Calculated properties

HSEsol run on Nb6TiZr2 [Fmmm, #69], at 3 GPa finished: average volume per atom = 18.1 Å^3/atom
HISS run on AlAgZr2 [P4/mmm, #123] finished: average volume per atom = 19.4 Å^3/atom
DFT (PBEsol) run on Hf3Ni2Cu [P4/mmm] finished: average volume per atom = 15.8 Å^3/atom
SevenNet-0 (machine-learned potential) run on In4BSb5 [R3m] finished: average volume per atom = 32.6 Å^3/atom
MACE-MPA-0 (machine-learned potential) run on InScS2 [P63/mmc, #194] finished: average volume per atom = 22.9 Å^3/atom
PET-OMat-S (machine-learned potential) run on TiNb2Al9 [Fmmm], at 2.5 GPa finished: average volume per atom = 15.6 Å^3/atom
r²SCAN+rVV10 run on SrBaSb2O4Cl2 [Amm2, #38] finished: average volume per atom = 19.6 Å^3/atom
GFN1-xTB (tight binding) run on Ga6P3SbAs2 [Cm, #8] finished: average volume per atom = 23.9 Å^3/atom
DFT (r2SCAN) run on In4N3P [Pm, #6] finished: average volume per atom = 17.8 Å^3/atom
rMS-RPBEl run on bcc Ta finished: average volume per atom = 17.8 Å^3/atom; vs lab value: volume = 18.06 Å³/atom (diffraction)
DFT (r2SCAN) run on ZnHg2Be3S6 [P3m1, #156], -2.4% biaxial strain in the (0001) plane finished: average volume per atom = 18.0 Å^3/atom
DFT (PBEsol) run on Zr2La3N4 [P-3m1, #164] finished: average volume per atom = 16.8 Å^3/atom
DFT-LDA run on LiNbO3-type ZnTiO3 [R3c], +1.5% biaxial strain in the (0001) plane finished: average volume per atom = 10.1 Å^3/atom
PET-MAD-S 1.6+D3(BJ) (machine-learned potential) run on Hf2S3Se [Pm], -1.5% biaxial strain in the (100) plane finished: average volume per atom = 22.6 Å^3/atom
DFT (PBEsol) run on KNaLi2Be4P4 [C2/m] finished: average volume per atom = 16.0 Å^3/atom
DFT (PBEsol) run on RuNbCN [Amm2] finished: average volume per atom = 10.3 Å^3/atom
HISS run on CuAl2-type NiTa2 finished: average volume per atom = 15.3 Å^3/atom; vs lab value: volume = 15.69 Å³/atom (diffraction)
HSE06+D3(BJ) run on VS2 [R-3m, #166], -1.6% biaxial strain in the (0001) plane finished: average volume per atom = 15.4 Å^3/atom
DFT (PBEsol) run on Ru3W5 [Cmmm, #65] finished: average volume per atom = 14.9 Å^3/atom
AM05 run on ZnTi2 [P63/mmc, #194] finished: average volume per atom = 15.6 Å^3/atom
TM run on Sr3OSe2 [P-3m1, #164] finished: average volume per atom = 25.5 Å^3/atom
DFT-LDA run on Hg4STeSe2 [Cm, #8] finished: average volume per atom = 29.1 Å^3/atom
DFT (PBEsol) run on L21 SnRu2Zr, +1% biaxial strain in the (001) plane finished: average volume per atom = 16.6 Å^3/atom
hybrid DFT (HSE06) run on Al2Ga3AsSb4 [Imm2, #44] finished: average volume per atom = 27.8 Å^3/atom